DFT results

In the lab, CdTe (F-43m) shows a shear modulus of 14.2 GPa, a Young's modulus of 35.9 GPa (ceramic, 298 K, hot pressed), a C11 of 53.3 GPa (zinc blende), a C12 of 36.81 GPa (zincblende, 298 K) and a C44 of 20.4 GPa (cubic). PBE+D3(BJ) predicts that sphalerite-type CdTe has a G_VRH of 13.06 GPa, an E_VRH of 35.39 GPa, an elastic stiffness c11 of 50.83 GPa, an elastic stiffness c12 of 35.58 GPa and an elastic stiffness c44 of 18.72 GPa. LDA predicts that mitrofanovite Pt3Te4 has a DOS within ~0.2 eV of E_F of 0.336 states/eV per atom. PW91 predicts that MnCo2 in P-3m1 (P = 7.5 GPa) has a mean atomic volume of 10.2 A^3/atom. GW (G₀W₀@PBE) predicts that Cu2InGaO4 in P-3m1 ([0001] axis strained by +1.5%, remaining dimensions unchanged) has a computed minimum direct band gap of 2.087 eV. PBEsol predicts that MgCd2ZnS4 in Pm (+2.4% biaxial strain in the (001) plane) has an ε_s of 9.0. PET-OMat-S (machine-learned potential) gives ordered MoAs0.75P0.25 in C2 (+0.5% (100) biaxial strain) a strain-induced change in total energy of 0.873 meV per atom and a mean in-plane stress (negative in compression) of 1.775 GPa. PBEsol gives ordered Hf0.5Zr0.5O2 in Pc (P = 5 GPa) a mean atomic volume of 11.2 A^3/atom. MACE-MPA-0 (machine-learned potential) predicts that ReMoO6 in P4/mmm (+1% [100] uniaxial strain) has a mean atomic volume of 14.1 A^3/atom. PBE gives InBAs2 in P3m1 a mass per unit volume of 5.421 g/cc, an average nearest-neighbor distance ⟨d_NN⟩ of 2.294 Å, an a of 3.836 Å, a lattice constant c of 13.24 Å and an In-site bond length averaged over the 4 nearest neighbours of 2.572 Å. PBEsol predicts that ZrVN2 in P4/mmm ([110] axis strained by +2.25%, remaining dimensions unchanged) has a net magnetic moment μ of 0.25 μB/atom. HSE06@PBE gives Na2AgI3 in P-3m1 ((0001) plane strained biaxially by +1.6%, remaining dimensions unchanged) a computed electronic band gap of 3.51 eV. LDA+U gives TiSi3O8 in C2 (keeping the GeSi3O8 lattice) a computed minimum direct band gap of 4.527 eV. PBEsol gives SnSi3C2Ge2 in Pm (+1.6% (010) biaxial strain) a DOS within ~0.2 eV of E_F of 0.084 states/eV per atom, a strain-induced change in total energy of 6.708 meV per atom and a mean in-plane stress (negative in compression) of 4.014 GPa. SCAN gives Sn3SiO8 in Pmm2 (remark: doubtful: it includes the strain energy of another functional's geometry) an energy per atom referenced to the Immm atomic arrangement of 22.87 meV per atom. PET-OMat-S (machine-learned potential) gives InB2AlN4 in P-4m2 (remark: without LO-TO splitting) a highest Γ-point phonon frequency of 987 cm-1. r2SCAN predicts that SnVN2F2 in Pm has a net magnetic moment μ of 0.17 μB/atom. LDA gives BaCaF4 in P4/mmm (+1% biaxial strain in the (001) plane) (remark: doubtful) a directionally averaged hole effective mass (harmonic mean) of 2.342 m0. LDA predicts that Co3N4 in Fd-3m has a DOS within ~0.4 eV of E_F of 0.772 states/eV per atom, a G_VRH of 72.86 GPa, an E_VRH of 203.6 GPa, an elastic stiffness c11 of 414.2 GPa, an elastic stiffness c12 of 288.0 GPa and an elastic stiffness c44 of 80.21 GPa. PBEsol gives YLuO3 in P3m1 ([0001] axis strained by +2.4%, remaining dimensions unchanged) an average nearest-neighbor distance ⟨d_NN⟩ of 2.230 Å, a smallest first-neighbour distance of yttrium of 2.183 Å and a maximum first-shell Y–neighbour separation r_max of 2.513 Å. As measured, unstrained NaH2As3O9 (P-1) has a volume of 11.56 Å³/atom (diffraction). SevenNet-l3i5+D3(BJ) (machine-learned potential) predicts that NaH2As3O9 in P-1 (+1% (001) biaxial strain) has a mean atomic volume of 11.9 A^3/atom. HSE06 gives cubic perovskite AlBiO3 in Pm-3m a computed electronic band gap of 2.69 eV. LDA predicts that In3Se2S in Cm (+1% (100) biaxial strain) has a directionally averaged hole effective mass (harmonic mean) of 0.107 m0, a strain-induced change in total energy of 1.042 meV per atom and a mean in-plane stress (negative in compression) of 0.594 GPa. r2SCAN gives LaYAl2O6 in I-42m a m_e* of 0.62 m0. PBEsol predicts that K2Y2S3O in Pm has a computed electronic band gap of 2.19 eV.